Computed values

According to GGA-PBE, gadolinium aluminate perovskite has a shear modulus of 107.8 GPa and a Young's modulus of 270 GPa. In the lab, GdAlO3 (Pnma) shows a shear modulus of 120 GPa (perovskite, isotropic aggregate). At the r²SCAN level, BaMgGe (space group P-6m2) shows a volume of 31.2 Å³/atom. Experimentally, BaMgGe (P4/nmm) has a volume of 28.42 Å³/atom (diffraction). According to r²SCAN+rVV10, Cs2FeSbSe4 (space group P-1) has a net moment of 0.00 μB/atom. According to r²SCAN, silver tantalate (space group R-3c) has an energy of formation of -2.24 eV/atom. At the r²SCAN level, KCaZr2F11 (space group P-1) shows a net moment of 0.00 μB/atom. At the r²SCAN level, Cs3LaBr6 (space group R-3c) shows a calculated band gap of 4.57 eV. According to the Bethe-Salpeter equation (on r²SCAN's bands), normal spinel magnesium orthotitanate (space group Fd-3m) (gap: G0W0) has a binding energy of the lowest singlet exciton by the Bethe-Salpeter equation of 1.934 eV, a height of the first bright exciton above the lowest singlet of 128 meV, a separation of the lowest singlet from the first that isn't dark of 128 meV, a total oscillator strength of the first bright exciton of 1.31 per nm³, a best-polarised oscillator strength of the first bright exciton of 1.3 per nm³ and a height of the lowest singlet exciton above the lowest triplet of 255.6 meV. At the r²SCAN level, Li4Mg3B2 (space group P-6m2) (spin-paired calculation) shows a volume of 17.1 Å³/atom. At the the learned potential PET-OMat, at its own relaxed structure and not DFT's level, NdPbSb2 (space group Pmmn) shows a volume in a learned potential, at its own relaxed structure of 31.67 Å³ per atom, a formation energy in a learned potential, at its own relaxed structures of -0.568 eV per atom and an energy above rivals in a learned potential, at its own relaxed structures of 32 meV per atom. According to HSE, Hf2ZrS6 (space group P-31m) has a calculated least direct gap of 2.44 eV. At the r²SCAN+U level, Ca2InCr3O8 (space group R-3m) shows a net moment of 0.00 μB/atom. According to r²SCAN, lithium aluminum oxide (space group Fd-3m) has an energy of formation of -2.96 eV/atom. Experimentally, LiAlO2 (γ, P41212) has a formation enthalpy of -1188.7 kJ/mol (298.15 K, solution calorimetry). According to r²SCAN, SrAgGe (space group P-6m2) has an energy of formation of -0.47 eV/atom. At the PBE0 level, Be2ScF7 (space group C2) shows a volume of 12.6 Å³/atom. At the spin-polarised G₀W₀@HSE06 level, CrSBr (space group Pmmn) (start: HSE06) shows a margin from the conduction edge up to the lowest empty d level by G0W0 from HSE06 of 0.00 eV. According to r²SCAN, half-Heusler HfPtSn has a calculated least direct gap of 2.18 eV. According to r²SCAN, FeNiAs (space group P4/nmm) has a volume of 12.9 Å³/atom. According to r²SCAN, BaYbCdSb2 (space group Cmc21) has a volume of 32.9 Å³/atom. According to r²SCAN, Li2MoNF5 (space group P-1) has a volume of 13.0 Å³/atom. According to r²SCAN, CaCu4Au (space group F-43m) has a net moment of 0.00 μB/atom. According to r²SCAN+U, Tl2Fe2O5 (space group P4/mmm) has a net moment of 0.00 μB/atom. According to HSE, Li2Mn3Te4 (space group I-42m) has a calculated band gap of 2.64 eV. According to r²SCAN, PmAg5Zn (space group P42/mmc) (remark: 4f levels left out) has a calculated band gap of 0.00 eV. At the r²SCAN level, Ta3Os (space group Fm-3m) shows a calculated band gap of 0.00 eV.